DFT results

[GGA-PBEsol] NbTi₃HfN₅ (I4mm): average DOS within approximately ±0.2 eV of the Fermi level = 0.362 states/eV per atom
[GGA-PBE] SnZn₂GeN₄ (Pc), +1.5% [001] uniaxial strain, lateral dimensions fixed (remark: doubtful: the differences between the cells may be largely numerical noise or rounding): orientationally averaged effective hole mass (harmonic average) = 0.262 m_0
[GGA-PBEsol] SnGeSi₂O₈ (Immm), [100] axis strained uniaxially by +1%: calculated min. direct gap = 2.377 eV
[GGA-PBE] Cu4InAu3Sn4 (P4mm), +0.8% biaxial strain in the (001) plane: lattice strain Δd/d0 of the (001) planes = -0.630 %
[DFT-LDA] FeB-type TiSi, [100] axis strained uniaxially by -3%: volume per atom = 14 Å^3/atom
[PBE+D3(BJ)] TaMo3Se8 (Imm2), -0.5% biaxial strain in the (010) plane: E(ε) − E(0) = 0.753 meV per atom, average in-plane stress (tensile positive) = -1.086 GPa
[PET-OMat-S (machine-learned potential)] VTaCN (P31m), [112̄0] axis strained uniaxially by -1.5%: volume per atom = 10 Å^3/atom
[PET-MAD-S 1.6 (machine-learned potential)] Nb₂O₅ (Pmm2), +3% biaxial strain parallel to (001): volume per atom = 13 Å^3/atom [experiment: unstrained Nb2O5 (C2/c): volume 11.91 Å³/atom (diffraction)]
[SevenNet-0 (machine-learned potential)] Cd3Ga2SiO8 (Cm): softest optical mode frequency at q = 0 (negative if unstable) = -289.4 cm^-1
[GGA-PBE] Bi₂Sb₄Se₃Te₆, two-dimensional crystal: calculated min. direct gap = 0.949 eV
[GGA-PBEsol] Ag₄ScLu₃ (Im3̄m): D(EF) = 0.593 states/eV per atom
[r²SCAN] Cu3S4 (Fd-3m): heat of formation = -0.1 eV per atom